compound; symmetry; system; measured; theory; remark; result
Cd₅Be₃S₇Te; Cm; -1% uniaxial strain along [010]; -; DFT-HSE06; -; computed bandgap energy 2.3 eV
Ta₂Nb₂Cr₆CoNi; P2/m; -; -; HSEsol; -; atomic volume 13 Å³ per atom
BiTaO₄; Pnna; -; volume 13.72 Å³/atom (diffraction); DFT-PBEsol; -; atomic volume 14 Å³ per atom
Mn₄NiIn₅; P4/mmm; -; -; v2-sregTM; -; net magnetic moment μ 1.4 μB/atom
Ni₃In₂; P3̄m1; -; -; DFT-r2SCAN; -; atomic volume 15 Å³ per atom
Ti₂Ni₃; Cmcm; +2% uniaxial strain along [100]; -; DFT-r2SCAN; -; "unit-cell edge length a 13.53 Å; lattice parameter b 4.388 Å; lattice parameter c 4.291 Å; density 7.086 g/cm3; mean nearest-neighbour distance 2.452 Å; shortest Ni nearest-neighbour distance 2.426 Å"
Al₇P₂As₃Bi₂; R3m; +1.6% biaxial strain in the (0001) plane; -; DFT-PBEsol; -; atomic volume 25 Å³ per atom
GaAlPSb; P2/m; -; -; DFT (LDA); doubtful: it includes the strain energy of another functional's geometry; formation energy from the elements 0.0 eV atom⁻¹
TaNbRuCo₃; R3m; +1.6% biaxial strain in the (11-20) plane; -; MACE-MPA-0 (machine-learned potential); -; "E_strain 6.655 meV atom⁻¹; half-trace of the in-plane stress tensor (compression negative) 4.778 GPa"
Ni₂AgS₄; P2/m; at 6 GPa; -; PET-OMAD-S (machine-learned potential); -; atomic volume 15 Å³ per atom
Ni₂Cu₂Al₃; I4mm; -1.2% biaxial strain in the (001) plane; -; PET-MAD-S 1.6 (machine-learned potential); -; atomic volume 12 Å³ per atom
GeSiO₄; Fdd2; +3% uniaxial strain along [001], other dimensions held; -; DFT-r2SCAN; -; "harmonic average of the effective mass of holes over crystal directions 2.778 m0; uniaxial stress σ (positive in tension) 4.440 GPa"
Pd₅Li₂Sb; I4/mmm; -; -; DFT-PBEsol; -; "near-Fermi-level density of states (DOS, window half-width ≈ 0.2 eV) 0.418 states/eV per atom; shear modulus (VRH average) 37.46 GPa; VRH Young's modulus 101.6 GPa; elastic stiffness constant C11 175.4 GPa; elastic stiffness constant C12 61.65 GPa; elastic stiffness constant C13 113.2 GPa"
RhAgP₂O₈; C2/m; +3% biaxial strain in the (001) plane; -; MS-PBEl; -; "near-Fermi-level density of states (DOS, window half-width ≈ 0.4 eV) 0.446 states/eV per atom; degree of spin polarisation around E_F -16.26 %; highest spin magnetic moment among all atomic sites 0.356 Bohr magnetons"
MAX-phase Nb₂GaC; -; +1% uniaxial strain along [0001], other dimensions held; -; BEEF-vdW; -; "near-Fermi-level density of states (DOS, window half-width ≈ 0.2 eV) 0.450 states/eV per atom; E_strain 1.191 meV atom⁻¹; uniaxial stress σ (positive in tension) 2.660 GPa"
AlGaS₂; Cm; on the lattice of AlGaSe2; -; mBJ; -; m_e* 0.36 m0